| formula | space group | case | theory | remark | result | experiment |
|---|---|---|---|---|---|---|
| ThPtAl | P-62m, hexagonal | - | DFT-r2SCAN | - | ΔH<sub>f</sub> -1.16 eV atom⁻¹ | - |
| Tm<sub>5</sub>Al<sub>2</sub>O<sub>2</sub> | Imma, orthorhombic | - | DFT-r2SCAN | - | compression modulus 82 GPa | - |
| AuScO<sub>2</sub> | P6<sub>3</sub>/mmc, hexagonal | temperature: 300, mass of: Au, mass: 63.5 | Boltzmann equation in r²SCAN, with Au's mass set to 63.5 | - | relative coherence contribution to the lattice thermal conductivity at 300 K (BTE, r2SCAN, one element's mass changed) 1.14 %; four-phonon scattering fraction for heat-carrying modes at 300 K from the Boltzmann transport equation with r2SCAN and an altered atomic mass for one element 13.0 %; phonon MFP at 50% κ<sub>L</sub> accumulation at 300 K from the r2SCAN BTE with the atomic mass of one element modified 101.4 nm; lattice thermal conductivity along the a axis at 300 K from the Boltzmann transport equation in r2SCAN with the atomic mass of one element changed 17.33 W m-1 K-1; phonon thermal conductivity along the b axis at T = 300 K from r²SCAN Boltzmann transport calculations with the mass of one atomic species modified 17.33 W m-1 K-1; phonon thermal conductivity in the c direction at 300 K from the BTE with r2SCAN force constants and one element assigned a different mass 33.16 W m-1 K-1 | - |
| MgRu<sub>2</sub>Sb | Fm-3m, cubic | - | DFT-r2SCAN | - | mean atomic volume 15.3 A^3/atom | - |
| BaZnS<sub>2</sub> | Pnma, orthorhombic | - | HSEsol | - | calculated minimum direct band gap 2.76 eV; D<sub>calc</sub> 4.59 g/cm^3; ΔE vs. competing phases 33 meV/atom | - |
| Ba<sub>3</sub>FeNb<sub>2</sub>O<sub>9</sub> | P-3m1, trigonal | - | Boltzmann equation in the hybrid HSE06 | without scattering by spins, k-mesh untested | κ<sub>L</sub>,max/κ<sub>L</sub>,min at 300 K (HSE06, BTE) 1.18; lowest principal lattice thermal conductivity (LTC) at 300 K from an HSE06 phonon BTE calculation 3.31 W m-1 K-1; κ<sub>l</sub>,avg (HSE06, T = 300 K) 3.68 W m-1 K-1 | - |
| half-Heusler hafnium nickel tin | - | - | DFT-HSE06 | - | calculated E<sub>g</sub> 0.46 eV | band gap 0.49 eV (roughly, above 200 K, from the activation of conduction, on a single crystal) |
| RbAgHfSe3 | Cmcm | - | r²SCAN+rVV10 | - | mean atomic volume 25.9 A^3/atom | - |
| ottemannite tin sesquisulfide | - | - | HSE06+D3 | - | ΔH<sub>f</sub> -0.52 eV atom⁻¹ | formation enthalpy -254 kJ/mol (at 298 K, by Knudsen effusion) |
| L12 LaPd3 | Pm-3m | - | r²SCAN, quasi-harmonic to first order | - | direction-averaged linear expansion coefficient α<sub>L</sub>(300 K) computed with the r2SCAN functional 14.6 ppm/K; r2SCAN average linear TEC in the range 300–1000 K 14.9 ppm/K; mode-averaged Grüneisen parameter at 300 K calculated with the r²SCAN functional 2.33; isochoric temperature derivative of pressure at 300 K from r2SCAN 5.11 MPa/K | - |
| Fe<sub>2</sub>Co<sub>3</sub>Ge | P-3m1, trigonal | (0001)-oriented surface | DFT-r2SCAN | - | specific surface energy 2.17 J/m^2 | - |
| YPdAu2 | Pmmn | (012) surface | DFT-r2SCAN | - | WF 4.48 eV | - |
| LaNi<sub>4</sub>Cu | P-6m2, hexagonal | - | DFT-r2SCAN | - | total magnetic moment per atom 0.17 Bohr magnetons per atom | - |
| rhombohedral iron(III) fluoride | R-3c, rhombohedral | - | r²SCAN+U with the gap of HSE06, with independent particles | - | k<sub>film</sub>(248 nm) 0.00; real part of the film's complex refractive index at 248 nm 1.87 | - |
| Zr<sub>2</sub>Zn | I4/mmm, tetragonal | - | DFT-r2SCAN | - | second-highest principal plasma energy divided by the highest 1; solar absorptance of a flat surface 43 %; daylight transmittance at a film thickness of 10 nm 20 %; plasmonic quality factor −ε<sub>1</sub>/ε<sub>2</sub> at 350 nm 0.17; R(350 nm) 48 %; polarization contrast in reflectance at 350 nm 3 points | - |
| Sc<sub>3</sub>Co<sub>2</sub>Ga<sub>9</sub> | Immm, orthorhombic | - | DFT-r2SCAN | - | total magnetic moment per atom 0.00 Bohr magnetons per atom | - |